Computed values

| Compound | Symmetry | System | Theory | Remark | Result | experimental value |
|---|---|---|---|---|---|---|
| Sr₈NbRuO₁₂ | #148 | - | DFT (PBEsol) | - | density of states N(E) averaged over approximately E_F ± 0.4 eV 0.172 states/eV per atom; spin polarisation near the Fermi level -70.75 %; largest local magnetic moment (spin contribution) 0.737 μB | - |
| MnPtNiGa | #216 | at 4 GPa | DFT-LDA | - | density of states N(E) averaged over approximately E_F ± 0.2 eV 0.628 states/eV per atom; average Fermi velocity 4.503 10⁵ m/s; spin polarisation near the Fermi level -28.00 %; largest local magnetic moment (spin contribution) 3.268 μB | - |
| HfRu5Al4 | P4/mmm | at 5 GPa | r2SCAN meta-GGA | - | computed electronic band gap 0.0 eV | - |
| WCo₂Al | #225 | - | r2SCAN meta-GGA | - | magnetic moment 0.7 μ_B/atom | - |
| SrGeF₆ | #148 | - | SevenNet-0 (machine-learned potential) | - | volume 17 Å³/atom | - |
| Ga3B3As4Sb2 | P3m1 | - | r2SCAN meta-GGA | - | E_form 0.0 eV per atom | - |
| SNF | #114 | - | GW (G₀W₀@r²SCAN) | - | strong optical absorption onset E_onset at 10 μm⁻¹ 6.610 eV; 589 nm reflectivity 7.775 %; RI at 589 nm 1.773; extinction coefficient at 589 nm 0.000; RI at 193 nm 2.326; extinction coefficient at 193 nm 0.066 | - |
| Sc₃As₂Se | #164 | - | PET-MAD-S 1.6 (machine-learned potential) | without LO-TO splitting | highest optical phonon frequency at Γ 243 cm⁻¹ | - |
| Ag₄InSn₂Sb | #139 | - | DFT-LDA | - | E_form 0.2 eV per atom | - |
| TaMn₂Ga | #123 | +1.2% biaxial strain in the (001) plane | vdW-DF-cx | - | density of states N(E) averaged over approximately E_F ± 0.2 eV 0.705 states/eV per atom; average Fermi velocity 2.323 10⁵ m/s; spin polarisation near the Fermi level -70.81 %; largest local magnetic moment (spin contribution) 1.181 μB | - |
| HfCrNi6 | Pmm2 | - | r2SCAN meta-GGA | - | E_form -0.2 eV per atom | - |
| MoZrNbN2 | R3m | - | DFT (PBEsol) | - | E_form -1.1 eV per atom | - |
| LiAu₂Al | #225 | - | HSE06 hybrid DFT | - | density of states N(E) averaged over approximately E_F ± 0.2 eV 0.214 states/eV per atom; average Fermi velocity 14.95 10⁵ m/s | - |
| alpha-N | #205 | -3.6% uniaxial strain along [110], other dimensions held | DD-RSH-CAM | - | computed minimum direct band gap 14.90 eV | N2 (Pa-3): optical gap = 8.5 eV (film, 6 K, VUV absorption) |
| Sr₂Ca₂Sb₂S | #139 | - | r2SCAN meta-GGA | - | volume 33 Å³/atom | - |
| O1-NiO2 | P-3m1 | -1.6% uniaxial strain along [1-100] | PBEsol+DMFT | - | largest lasting magnetic moment of any d shell in the paramagnetic regime 0.056 μB; max. d-shell μ_inst 1.189 μB | - |
| GaHfZr2N4 | P2/m | on the lattice of ScHfZr2N4 | HSE06 hybrid DFT | - | computed electronic band gap 0.0 eV | - |
| HgAsSb | #156 | +2% biaxial strain in the (0001) plane, other dimensions held | DFT-LDA | doubtful: it relaxed to a cell whose proportions differ from the given one's by over 8% | ΔE vs. the undeformed cell 7.200 meV/atom; ⟨σ_∥⟩ (tension positive) 2.152 GPa | - |
| C₄H₂₁NO₆ | #11 | at 2 GPa | TASK | - | effective mass of electrons 0.90 m₀ | - |
| Ge₂Te₅ | #12 | - | PET-MAD-S 1.6 (machine-learned potential) | - | bulk modulus B 17 GPa | - |
| Ni₅Al | #59 | - | DFT (PBEsol) | - | bulk modulus B 213 GPa | - |
| ordered Rb₀.₅K₀.₅Br₀.₅I₀.₅ | #123 | +0.8% biaxial strain in the (110) plane | DFT (PBEsol) | - | volume 43 Å³/atom | - |
| RhGeS | #14 | - | DFT (PBEsol) | doubtful: so small a gap may close between the k-points | computed electronic band gap 0.1 eV | - |
| Hf6CdBi2 | P-62m | - | SevenNet-l3i5 (machine-learned potential) | doubtful: it relaxed to a cell whose proportions differ from the given one's by over 8% | shear modulus (VRH average) 25.46 GPa; VRH-averaged elastic modulus E 70.97 GPa; elastic stiffness c11 137.1 GPa; elastic stiffness c12 102.6 GPa; elastic stiffness c13 98.27 GPa; elastic stiffness c33 133.0 GPa | - |
| VNb₇ | #123 | - | HSE06 hybrid DFT | - | volume 17 Å³/atom | - |
| CuMnPO5 | P-1 | - | r2SCAN meta-GGA | - | volume 11 Å³/atom | - |
| MnFe₃Co₃Pt | #25 | +1.6% biaxial strain in the (010) plane | r2SCAN meta-GGA | - | volume 13 Å³/atom | - |
| Mn3NP | Cmcm | - | r2SCAN meta-GGA | - | density of states N(E) averaged over approximately E_F ± 0.2 eV 0.548 states/eV per atom; spin polarisation near the Fermi level 16.32 %; largest local magnetic moment (spin contribution) 2.836 μB | - |
| UFeGa5 | P4/mmm | +1% uniaxial strain along [110] | r2SCAN meta-GGA | doubtful | magnetic moment 0.2 μ_B/atom | - |
| Na3NbS2Se2 | Cmm2 | - | DFT (PBEsol) | - | E_form -1.0 eV per atom | - |
| MoTi4N5 | I4/mmm | - | SevenNet-0 (machine-learned potential) | - | bulk modulus B 275 GPa | - |
| ZnHg₂SSe₂ | #156 | at 3 GPa | DFT (PBEsol) | - | density of states N(E) averaged over approximately E_F ± 0.2 eV 0.410 states/eV per atom | - |